How well do first-principles methods describe Co3(BO3)2 kotoite?

### Volume
| source | value | notes |
|---|---|---|
| DFT (r2SCAN) | 9.41 Å³/atom | calculated |
| hybrid DFT (HSE06) | 9.51 Å³/atom | calculated |
| r2SCAN+U+rVV10 | 9.45 Å³/atom | calculated |
| r2SCAN+U | 9.54 Å³/atom | calculated |
| experiment | 9.49 Å³/atom | diffraction |